Task: estimate the GW (G0W0@PBEsol) result for CsCl-type rubidium iodide (Pm-3m).
Answer: theoretical smallest valence-to-conduction band gap at the same k-point 5.545 eV
Experiment gives RbI (rocksalt, Fm-3m) a band gap of 6.1 eV.

Q: What does PBE give for B2Al2Sb3As (R3m)?
A: The min. optical phonon freq. at Γ (imag. as negative) is 41.54 1/cm.

Task: estimate the PBE result for TiZr2HfSi4 (Pm).
Answer: formation energy per atom -0.85 eV/atom

Task: estimate the r2SCAN+rVV10 result for TiLaNaO4 (I4mm) (remark: doubtful: it includes the strain energy of another functional's geometry).
Answer: formation energy per atom -3.32 eV/atom